| Formula | Symmetry | Case | experiment | Functional | Remark | Result |
|---|---|---|---|---|---|---|
| La2RhPtZn4 | Amm2 | neutral V_Pt defect, relative to the pure elements, supercell of 32 atoms | - | HSE | doubtful: it includes the strain energy of another functional's geometry | formation energy 2.19 eV |
| TiTa3Co8 | P-4m2 | Zr_Ta defect (next to 12 Co and 4 Ta), on 1 of 6 sublattice sites | - | PET-OMat-S (machine-learned potential) | - | substitution energy -0.17 eV |
| Ba2SiSe4 | P21/m | Sn_Si defect, on 1 of 4 sublattice sites | - | TM | - | computed widest gap near the Fermi level 2.146 eV; computed gap between filled and empty levels 2.146 eV |
| CuInSTe | Cc | Sb substituting for Te, 1 in 8 | - | r²SCAN+SOC | doubtful: it includes the strain energy of another functional's geometry | substitution energy 1.02 eV |
| Al4Zr2C5 | R-3m | Na_Zr defect, on 1 of 6 sublattice sites | - | LDA | doubtful: it includes the strain energy of another functional's geometry | substitution energy 6.61 eV |
| C14 Mg2Lu (10-10) | - | film 10.2 angstroms in thickness | - | PET-OMAD-S (machine-learned potential) | - | surface energy 0.96 J/m2 |
| LiAgAl2Sn2Se8 | Imm2 | - | - | GGA-PBEsol | - | onset of strong absorption (10 per μm) 2.131 eV; reflectance at 589 nm 29.51 %; refractive index at 589 nm 3.309; extinction coefficient at 589 nm 0.459; refractive index at 193 nm 1.615; extinction coefficient at 193 nm 2.140 |
| CsLaTe2 (11-20) | R-3m | film 11.7 angstroms in thickness | - | HSEsol | - | computed smallest direct gap 2.002 eV |
| Ti4Mn4Co4SnGe3 | P-43m | - | - | GGA-PBEsol | - | transverse speed of sound in a polycrystal 3.721 km/s; elastic Debye temperature 535.1 K |
| Hf2TaS4Te2 | P3m1 | Se_Te defect (next to 3 Ta), on 1 of 8 sublattice sites | - | PET-OMAD-S (machine-learned potential) | doubtful: it includes the strain energy of another functional's geometry | substitution energy -0.65 eV |
| InGa4P4As (010) | Cm | film 3.9 angstroms in thickness | - | HSE | - | computed smallest direct gap 2.656 eV |
| GaAlP2 | C2/m | (100) surface, 6.4 Å film | - | HSE | - | mean distance to the nearest neighbour 2.288 Å; shortest distance between two atoms 2.287 Å |
| Cd2Zn3S3Se2 | Cm | - | - | HSE | - | lattice constant a 6.975 Å; lattice constant b 4.027 Å; lattice constant c 16.81 Å |
| Sc6Ag5Sn | Immm | - | - | GGA-PBEsol | - | formation energy -0.38 eV/atom |
| LaYPd6 | P4/mmm | Ta_Y defect, on 1 of 4 sublattice sites | - | SOGGA | doubtful | substitution energy 0.98 eV |
| NbW3S6Se2 | P3m1 | neutral W vacancy (site 3 of 3), 48-atom cell, from the pure elements | - | r²SCAN-L | doubtful: it includes the strain energy of another functional's geometry | formation energy 4.98 eV |
| HgSe (001) | Pmmn | film 12.8 angstroms in thickness | - | GGA-PBEsol | - | mean distance to the nearest neighbour 2.585 Å; distance between the film's outermost nuclei 9.304 Å; shortest distance between two atoms 2.452 Å |
| HfS2Br2 | - | Te substituting for S (site 2 of 2) in a sheet, 1 in 12 | - | LAK | doubtful: it includes the strain energy of another functional's geometry | substitution energy 1.07 eV |
| Ra2Sn | Fm-3m | - | - | r²SCAN | - | computed smallest direct gap 0.336 eV |
| In5N2PAs2 | R3m | - | - | GGA-PBEsol | without LO-TO splitting | highest zone-center phonon frequency 506 cm-1 |
| Co2FeSi | Pm-3m | - | Co2FeSi (L2_1 full Heusler, Fm-3m): ordered moment 2.6 μB (for Fe, 300 K, XMCD at L2) | GGA-PBEsol | - | density of states within about 0.4 eV of the Fermi level 0.833 states/eV per atom; spin polarisation near the Fermi level -53.67 %; largest spin moment on one atom 2.715 μB |
| chalcopyrite CuAlSe2 | - | Fe_Cu defect, on 1 of 8 sublattice sites | undoped CuAlSe2 (chalcopyrite, I-42d): band gap 2.7 eV (direct) | HSE | doubtful | computed widest gap near the Fermi level 1.299 eV |
| Sc2RuAgC | P4/mmm | N_C defect, on 1 of 6 sublattice sites | - | GGA-PBEsol | - | density of states within about 0.4 eV of the Fermi level 0.504 states/eV per atom |
| Zr3Pd2In (110) | P4/mmm | film 6.6 angstroms in thickness | - | r²SCAN | - | density of states within about 0.2 eV of the Fermi level 0.894 states/eV per atom |
| TiNiSi-type LaPdSn (001) | - | film 15.8 angstroms in thickness | - | MS-PBEl | - | computed band gap 0.00 eV |
| Mg6RhAg (100) | I4/mmm | film 4.6 angstroms in thickness | - | r²SCAN | - | density of states within about 0.2 eV of the Fermi level 0.656 states/eV per atom |
| YScAsTe (11-20) | R3m | film 10.0 angstroms in thickness | - | HSE | doubtful: it includes the strain energy of another functional's geometry | surface energy 1.02 J/m2 |
| monoclinic ZrO2 | - | - | band gap 5.5 eV | HSEsol | - | computed widest gap near the Fermi level 5.232 eV; computed gap between filled and empty levels 5.232 eV |
| InGaAl2O6 (001) | C2/c | film 7.8 angstroms in thickness | - | r²SCAN+D3(BJ) | - | computed smallest direct gap 2.015 eV |
| Cu2CdSnTe4 | I-42m | Ge substituting for Cd, 1 in 4 | - | r²SCAN | - | lattice constant a 6.264 Å; lattice constant c 12.39 Å; mean distance from the doped site to its 4 nearest neighbours 2.878 Å; change in volume per atom 0.480 % |
| PbSi2C3 | P3m1 | neutral V_Si defect (site 1 of 4), relative to the pure elements, supercell of 36 atoms | - | GGA-PBEsol | - | formation energy 2.37 eV |
| LaInOSe2 | P4/nmm | (101) surface, 7.8 Å film | - | HSEsol | - | electron affinity 2.51 eV |